Simulation summary

1. 4H-carborundum, (10-10) biaxial strain, ε = +3%: WC calculated bandgap 1.7 eV; vs lab value: unstrained SiC (4H, P63mc): band gap = 3.2 eV (300 K)
2. Sc2O2ClBr (#25): rVV10 calculated bandgap 3.2 eV
3. Ru2CuAl (#225): GAM calculated bandgap 0.0 eV
4. YZnAsO (#166): r2SCAN+D3(BJ) calculated bandgap 1.1 eV; vs lab value: YZnAsO (P4/nmm): band gap = 1.9 eV (optical)
5. SrMgSbH (#156): DD-r2SCANH calculated bandgap 2.4 eV
6. BaAg2SiS2Te2 (#5), +2.4% biaxial strain in (001), no Poisson relaxation: TPSSh calculated bandgap 1.7 eV
7. LaAu2ZnAl2 (#164): WC calculated bandgap 0.0 eV
8. Zr2VRe (R-3m): r2SCAN calculated bandgap 0.0 eV
9. ZrPdGeSi (#31), same cell size and shape as ZrNiGeSi: HSE06 calculated bandgap 0.0 eV
10. delafossite YCuO2 (R-3m): revTPSS calculated bandgap 2.7 eV; vs lab value: YCuO2 (phase not stated): optical gap = 3.5 eV
11. YScGe2O7 (C2): LDA calculated bandgap 4.1 eV
12. Zn2MoO5 (#5), P = 6 GPa: HSE06 calculated bandgap 3.3 eV
13. TiRuAl2 (#119): PBE0 calculated bandgap 1.6 eV
14. Cs2PtSTe (#44): GW (G0W0@r2SCAN) calculated bandgap 2.3 eV
15. Li2CdGeSe2S2 (#1): rev-vdW-DF2 calculated bandgap 2.1 eV
16. chalcopyrite magnesium germanium diarsenide: HISS calculated bandgap 2.0 eV
17. CoNi3Ga4Ge4 (I-42m), -3.6% uniaxial strain along [110], other dimensions held: HSE06 calculated bandgap 0.0 eV
18. K2La2SSe3 (#156): HSE06 calculated bandgap 3.1 eV
19. Ti2Nb3N5 (P-6m2): HSEsol calculated bandgap 0.0 eV
20. GaAl2N3 (#71), +1.5% biaxial strain in (010), no Poisson relaxation: HSEsol calculated bandgap 3.8 eV; vs lab value: GaAl2N3 (alloy, P63mc): band gap = 4.87 eV (film, optical transmittance and reflectance)
21. CuSn2GaO4 (#12), +3% uniaxial strain parallel to [001]: PBEsol+U calculated bandgap 1.3 eV
22. MgSn2 (#155), same cell size and shape as MgIn2: LDA calculated bandgap 0.0 eV
23. Ca2PtP (#38): BEEF-vdW calculated bandgap 0.0 eV
24. BaAl2Se4 (#97): PBEsol calculated bandgap 3.0 eV
25. Ag2MnSiS3Se (Cm): r2SCAN calculated bandgap 1.4 eV
26. zincblende magnesium telluride: DD-RSH-CAM calculated bandgap 3.7 eV; vs lab value: band gap = 3.6 eV
27. delafossite copper(I) gallium oxide, P = 7.5 GPa: r2SCANh calculated bandgap 2.3 eV; vs lab value: CuGaO2 (R-3m) at ambient pressure: band gap = 2.55 eV (powder, optical absorption)
28. Cs2PdF6 (#164), P = 20 GPa: HSE06 calculated bandgap 4.2 eV
29. silver gallium ditelluride (#5): BEEF-vdW calculated bandgap 0.0 eV; vs lab value: AgGaTe2 (chalcopyrite, I-42d): band gap = 1.35 eV
30. LuScSe2 (R3m): HSE06 calculated bandgap 0.0 eV
31. LiTaF6 (Fm-3m), on the lattice of LiVF6: PBE0 calculated bandgap 9.2 eV
32. HgSc4As4Se (R3m), -1.5% uniaxial strain along [11-20]: HSE06 calculated bandgap 2.0 eV